When Cd3Mg2SeTe4 (I-4m2) is calculated with r²SCAN, the calculated smallest direct gap is 1.583 eV.
When As3Ga6PSb2 (P3m1) is calculated with HSE06, the calculated band gap is 0.16 eV.
When spinel In2MgO4 is calculated with r²SCAN (remark: without LO-TO splitting), the top optical phonon is 596 cm⁻¹.
We ran r²SCAN on Al2As2Ga3P3 (Imm2) (remark: without LO-TO splitting) and found that its top optical phonon is 451 cm⁻¹.
We ran GGA-PBEsol on La4Po2S3Se (Cm) and found that its bulk modulus is 55 GPa.
When MnZn4Zr (F-43m) is calculated with HSE06, the volume is 16.0 Å³ per atom.
We ran GGA-PBEsol on CdO (P3m1) (remark: without LO-TO splitting) and found that its top optical phonon is 447 cm⁻¹. When CdO (rocksalt, Fm-3m) is measured, the highest zone-centre phonon is 262 cm⁻¹ (infrared measurements).
We ran GGA-PBEsol on NbRu3 (I4/mmm) (on the lattice of NbAl3) and found that its resistivity times mean free path, ρλ (in the basal plane) is 6.228 10⁻¹⁶ Ω m² and its resistivity times mean free path, ρλ (along c) is 4.483 10⁻¹⁶ Ω m².
When Hf2MnRu (Fm-3m) (in the Ta2MnRu lattice) is calculated with r²SCAN, the net moment is 0.07 μB per atom.
When Co2P2Sr (P3221) is calculated with PBE0-1/3, the calculated band gap is 1.63 eV.
When ordered W0.75Mo0.25S2 (Pmm2) is calculated with LDA, the energy of formation is -1.04 eV per atom.
We ran r²SCAN on AuLi (I41/amd) and found that its lowest optical phonon at the zone centre (negative if imaginary) is 80.27 cm⁻¹.
When Al2Cu3Y (Cmmm) is calculated with HSE06, the density of states within about 0.2 eV of the Fermi level is 0.333 states/eV per atom.
When AgAlScY (F-43m) is calculated with LDA, the energy of formation is -0.36 eV per atom.
We ran r²SCAN on K4LiNa3S2Se2 (Fmm2) and found that its density is 2.390 g/cm³, its mean distance to the nearest neighbour is 2.906 Å, its lattice constant a is 9.226 Å, its lattice constant b is 9.230 Å, its lattice constant c is 14.82 Å and its mean distance from Li to its 4 nearest neighbours is 2.711 Å.
We ran r²SCAN on AlLu3 (Pm-3m) and found that its bulk modulus is 58 GPa.